Simulation summary

When rock-salt CdS in Fm-3m (+1% uniaxial strain along [110]) is calculated with QSGW, the calculated band gap is 1.48 eV. As measured, unstrained CdS (hexagonal, P63mc) has a band gap of 2.42 eV.
When Ge1 Hf1 O8 Si2 in Cmm2, #35 is calculated with TASK, the calculated band gap is 4.35 eV.
When hexagonal delafossite ScCuO2 is calculated with HSE12, the calculated band gap is 4.11 eV. Measurements on ScCuO2 (phase not stated) find an optical gap of 3.3 eV.
We ran PBEsol on SrBi2Ga2O7 in R32 and found that its calculated band gap is 3.17 eV.
We ran GW (G₀W₀@PBEsol) on Cd1 O4 S1 in I-4, #82 and found that its calculated band gap is 6.43 eV.
When Ag1 K3 O2 Rb2 Te1 in Pmm2, #25 (+3% (100) biaxial strain, out-of-plane dimension fixed) is calculated with DD-RSH-CAM, the calculated band gap is 3.65 eV.
We ran DD-r2SCANH on Ca3 S2 Te1 in P-3m1, #164 ((0001)-plane biaxial strain: -2.25%) and found that its calculated band gap is 2.24 eV.
When BaCaTe2 in R-3m is calculated with rMS-RPBEl, the calculated band gap is 1.91 eV.
We ran BEEF-vdW on Ir3 La1 Zn2 in P6/mmm, #191 and found that its calculated band gap is 0.00 eV.
When ordered Ga0.5Al0.5N in Pmmn, #59 (-3% (100) biaxial strain, out-of-plane dimension fixed) is calculated with GW (G₀W₀@HSE06), the calculated band gap is 4.41 eV.
When Cd3 Hg1 Se6 Zn2 in P3m1, #156 is calculated with HSE06, the calculated band gap is 1.17 eV.
We ran B3PW91 on Rb2 S2 Te1 in Cmc2_1, #36 (+3% (001) biaxial strain, out-of-plane dimension fixed) and found that its calculated band gap is 2.35 eV.
When ordered Ba0.5Sr0.5CaOS in P3m1, #156 is calculated with r2SCAN+D3(BJ), the calculated band gap is 3.72 eV.
When Li1 Nb2 O8 Ta1 in Cm, #8 is calculated with DD-r2SCANH, the calculated band gap is 4.70 eV.
We ran HSE06 on Al2 Cu1 Rh1 in Pmmm, #47 (in the AgCuAl2 lattice) and found that its calculated band gap is 0.00 eV.
When VNiC in P-62m (on the lattice of TiNiC) is calculated with r2SCAN+rVV10, the calculated band gap is 0.00 eV.
We ran r²SCAN on Ag1 B1 Mg1 O3 in P-1, #2 and found that its calculated band gap is 1.88 eV.
We ran HSE06 on Au3VTe4 in P-43m and found that its calculated band gap is 1.02 eV.
When Al7 Au1 La2 in P-4m2, #115 is calculated with HSE06, the calculated band gap is 0.00 eV.
We ran HISS on Ag1 Al1 Ta1 Ti1 in Pmmm, #47 (in the TiTaRuAl lattice) and found that its calculated band gap is 0.00 eV.
We ran HSEsol+SOC on ordered ZnTe0.25Se0.75 in Pm-3m, #221 and found that its calculated band gap is 0.00 eV.
We ran HSE06 on layered LiCoO2 and found that its calculated band gap is 4.24 eV.
We ran LDA on ordered KCsS0.5Se0.5 in P4mm, #99 and found that its calculated band gap is 1.89 eV.
When Ge1 O6 Ru2 in P-31m, #162 is calculated with PBEsol+SOC, the calculated band gap is 0.00 eV.
We ran HSE06 on O1 Y2 in Fddd, #70 and found that its calculated band gap is 0.00 eV.
When Al1 Cu1 Hg2 S4 in I-4, #82 is calculated with r²SCAN, the calculated band gap is 0.50 eV.
We ran HSE06 on B3 C1 Zr4 in P2/m, #10 and found that its calculated band gap is 0.00 eV.
We ran HSE06 on CdZnSSe in P3m1 and found that its calculated band gap is 1.89 eV. Experimentally, Cd0.5Zn0.5S0.5Se0.5 (wurtzite, P63mc) has a band gap of 2.43 eV (film, 300 K, optical transmission).
We ran r2SCAN0 on Ag1 Cl6 Cs1 Sn1 in P312, #149 (+2.25% shear deformation between [11-20] and [1-100]) and found that its calculated band gap is 4.36 eV.
We ran HSE06 on KLiTe in P-6m2 and found that its calculated band gap is 2.94 eV.
We ran HSE06 on Ba5 S6 Sn1 in C2/m, #12 and found that its calculated band gap is 2.59 eV.
We ran optB88-vdW on Al2 Pt1 Ru3 Ti2 in P4/mmm, #123 and found that its calculated band gap is 0.00 eV.